First-principles data

compound; symmetry; system; functional; calculated band gap [eV]; expt.
WMo3Se8; P-6m2; +4.5% shear strain between [0001] and [11-20]; GFN1-xTB (tight binding); 1.0; -
Li2PtF6; P42/mnm; -; HSE06@PBE; 4.7; -
wurtzite InN; P63mc; +1.5% uniaxial strain along [1-100], other dimensions held; LAK; 0.2; unstrained InN (P63mc): band gap 0.7 eV (300 K, direct)
P₂MoO₈; Pnnm; -; r2SCAN; 1.3; -
MgZnO₂; Pmn2₁; -2.4% [001] uniaxial strain, lateral dimensions fixed; PW91; 1.7; Mg0.5Zn0.5O (alloy): band gap 4.5 eV (film)
GeSi₅; Pm; sheared by +3.6% between the [010] and [001] axes; HSE06@PBE; 0.8; -
Li₂TaNbO₆; R3; (11-20) plane strained biaxially by +1.5%, remaining dimensions unchanged; HSE06@PBE; 5.4; -
antifluorite beryllium carbide; -; +1.5% [110] uniaxial strain; HSE06@PBE; 1.8; -
BaSrPt₂O₆; P-6m2; at 5 gigapascals; LAK; 2.1; -
FeTeS; Pmn2₁; sheared by +2.25% between the [001] and [100] axes; HSE06; 1.4; -
wurtzite AlN; P63mc; +2.25% shear strain between [1-100] and [0001]; HSE06@PBE; 5.5; unstrained AlN (adamantine, P63mc): band gap 6.2 eV (300 K)
cubic hafnium oxide; Fm-3m; -; HSE06@PBE; 5.6; HfO2 (phase not stated): band gap 5.55 eV
GeSi₇; Pmm2; at 4 gigapascals; HSE06@PBE; 1.0; -
ZrVSe₄; Pc; -; r2SCAN; 0.0; -
CaTi2S4; Imma; -; PBEsol; 0.0; -
Cs₂AgYI₆; P4/mmm; -; PBEsol; 0.0; -
Cu₂InGaO₄; P2/m; -2% [100] uniaxial strain; LDA; 0.8; -
Ta₂VMn; P2/m; (001) biaxial strain, ε = -2%; LDA; 0.0; -
TiGe; F-43m; -; r2SCAN; 0.4; -
RuPtNi₂Al₈; C2; sheared by +3.38% between the [010] and [100] axes; SCAN; 0.0; -
Mg₄SeTe₃; P-4m2; -; B3LYP; 3.5; -
silver aluminate (AgAlO₂); Pna2₁; -; HSE06@PBE; 2.4; band gap 2.83 eV
In₂Mn₂O₇; Fd-3m; spins antiparallel between neighbouring (001) planes; HSE06; 2.6; -
SiTeO₄; Cmmm; -; TPSS; 0.2; -
Pb2Sn2I7Br; -; sheet; HSE06; 2.8; -
W2MoO9; Cmmm; +2.4% biaxial strain in the (001) plane; PBE; 0.2; -
SnGe₃TeSe₃; Pm; -; HSE06@PBE; 1.0; -
silver indium telluride (AgInTe₂); I-42d; -; r2SCAN+D4; 0.6; band gap 1.0 eV
MgCd₂ZnSe₄; P1; -; mBJ; 2.4; -
2H-AuAlO₂; P6₃/mmc; -; r2SCAN; 0.9; -
Hf₂Ni₂GeSi₃; Pm; -; LAK; 0.0; -
cubic strontium titanate; -; -; HSE06; 3.2; band gap 3.2 eV (powder, photoelectrochemical photocurrent spectrum)